Computed values

At the hybrid DFT (HSE06) level, ZrAl<sub>2</sub>Si<sub>2</sub> (P-3m1) shows a DOS within ~0.2 eV of E<sub>F</sub> of 0.184 states/eV per atom.
According to DFT-PBEsol, Sn<sub>2</sub>F<sub>3</sub>Cl (Cmcm) (remark: doubtful: two programs disagree under PBEsol) has a mean atomic volume of 20.8 Å³/atom. In experiments on Sn2F3Cl (P212121), the volume is 20.39 Å³/atom (diffraction).
According to hybrid DFT (HSE06), Ta<sub>5</sub>Rh (P4/mmm) (-2% equibiaxial strain in (001)) (remark: doubtful) has a strain energy of 12.93 meV/atom.
At the DFT-PBEsol level, Sn<sub>3</sub>Ge<sub>3</sub>C<sub>4</sub> (R3m) shows a mean atomic volume of 16.2 Å³/atom.
At the DFT (r2SCAN) level, SrCa<sub>3</sub>Sn<sub>2</sub>O<sub>8</sub> (Pm) (remark: doubtful) shows an orientationally averaged effective hole mass (harmonic average) of 2.516 m₀.
According to PET-OMat-S (machine-learned potential), MgHgTe<sub>2</sub> (I-42d) has a formation energy per atom of -0.51 eV per atom.
At the hybrid DFT (HSE06) level, Nb<sub>5</sub>Si (Cmmm) shows a mean atomic volume of 17.0 Å³/atom.
According to DFT (r2SCAN), CuHg<sub>2</sub>AlTe<sub>4</sub> (I-4) has an orientationally averaged effective hole mass (harmonic average) of 0.124 m₀.
According to DFT-PBEsol, BaIrSiO<sub>6</sub> (P312) (+2% [11-20] uniaxial strain) (remark: doubtful) has a strain energy of 1.782 meV/atom and a longitudinal stress in uniaxial tension (+) or compression (−) of 2.271 GPa.
At the DFT (LDA) level, SnSi<sub>3</sub>O<sub>8</sub> (P3) shows a calculated energy band gap of 3.46 eV.
At the DFT-PBEsol level, MgHfIrZn (F-43m) shows a DOS within ~0.2 eV of E<sub>F</sub> of 0.551 states/eV per atom, an average electron speed at the Fermi level of 4.876 10⁵ m/s, an isotropic shear modulus μ (Hill approximation) of 51.45 GPa, a Hill Young's modulus E<sub>H</sub> of 138.0 GPa, an elastic tensor component C<sub>11</sub> of 177.7 GPa and an elastic tensor component C<sub>12</sub> of 128.2 GPa.
According to PET-OMat-S (machine-learned potential), Sr<sub>3</sub>STe<sub>2</sub> (I4/mmm) has a B<sub>0</sub> of 35 GPa.
According to DFT (r2SCAN), CoSi (P63/mmc) has a density of 5.961 g/cm³, an average nearest-neighbor distance ⟨d<sub>NN</sub>⟩ of 2.301 angstrom, a cell length a of 3.351 angstrom, a unit cell dimension c of 4.986 angstrom and a shortest interatomic distance involving Co of 2.301 angstrom. In experiments on CoSi (P213), the density is 6.58 g/cm³.
At the DFT (r2SCAN) level, Cu<sub>2</sub>CaSnSSe<sub>3</sub> (Cm) (remark: doubtful) shows an orientationally averaged effective hole mass (harmonic average) of 0.756 m₀.
According to SevenNet-0 (machine-learned potential), LiZnBiF<sub>6</sub> (P3) has a B<sub>0</sub> of 29 GPa.
According to DFT-PBEsol, Ag2As (P4/nmm) has a ρ<sub>0λ</sub> along c of 13.97 10⁻¹⁶ Ω m².
According to DFT-PBEsol, RbYSTe (R3m) has a calculated energy band gap of 1.13 eV.
At the DFT (LDA) level, Ge<sub>3</sub>Si<sub>2</sub>C (P3m1) (+0.8% equibiaxial strain in (11-20)) shows a mean atomic volume of 18.1 Å³/atom.
At the PET-OMAD-S+D3(BJ) (machine-learned potential) level, Rb<sub>3</sub>TeF (Pm-3m) shows a mean atomic volume of 30.8 Å³/atom.
At the PBEsol+DMFT level, NbZrN (P4/nmm) (remark: doubtful: differences from other cells or methods may come from unequal k-meshes, smearings or other settings) shows a quasiparticle mass enhancement 1/Z of 1.048.
According to DFT-PBEsol, BaAgGe<sub>3</sub> (I4mm) has a wavenumber of the lowest-lying optical phonon at the Brillouin zone centre (negative if imaginary) of 80.98 cm-1.
At the DFT (r2SCAN) level, InAl<sub>5</sub>PAs<sub>5</sub> (Pmm2) (remark: without LO-TO splitting) shows a maximum zone-center phonon frequency (no LO-TO splitting) of 418 cm-1.
According to PET-OMat-S (machine-learned potential), Pt<sub>6</sub>SiGe<sub>3</sub> (C2/m) has a transverse acoustic velocity v<sub>T</sub> in polycrystalline form of 1.934 km/s and a Debye characteristic temperature from elastic data of 256.0 K.
According to DFT-PBEsol, LiPdH (P4/mmm) has a mean atomic volume of 9.9 Å³/atom.
At the DFT-PBEsol level, Tl<sub>5</sub>P<sub>3</sub>S<sub>3</sub> (Pmm2) shows a calculated energy band gap of 0.00 eV.
According to PET-OMAD-S (machine-learned potential), Mg<sub>4</sub>Bi<sub>2</sub>AsPO<sub>12</sub> (Amm2) has a mean atomic volume of 12.8 Å³/atom.
According to rVV10, GeBiSe3 (P-31m) has a mean atomic volume of 28.8 Å³/atom.
According to ωB97X, zinc blende ZnS (+0.5% equibiaxial strain in (111)) has a calculated energy band gap of 7.96 eV. Experiment gives unstrained ZnS (zinc-blende, F-43m) a band gap of 3.67 eV (298 K, direct, optical absorption).
According to DFT (r2SCAN), Mg<sub>2</sub>PtAg (Fm-3m) has a DOS within ~0.2 eV of E<sub>F</sub> of 0.297 states/eV per atom, an average electron speed at the Fermi level of 11.10 10⁵ m/s, an orientationally averaged unscreened plasma frequency of 7.768 eV and a ⟨ρλ⟩ (orientational average) of 9.367 10⁻¹⁶ Ω m².
At the DFT (LDA) level, Mn<sub>2</sub>RuC<sub>6</sub>As<sub>6</sub> (P-31m) (remark: doubtful: it includes the strain energy of another functional's geometry) shows a formation energy per atom of 1.57 eV per atom.
According to DFT-PBEsol, Mg<sub>4</sub>GeSe<sub>3</sub>S<sub>2</sub> (Cm) has a mean atomic volume of 19.5 Å³/atom.
At the DFT (r2SCAN) level, CuPtF<sub>6</sub> (R-3) (-1% [0001] uniaxial strain) (remark: without LO-TO splitting) shows a maximum zone-center phonon frequency (no LO-TO splitting) of 574 cm-1.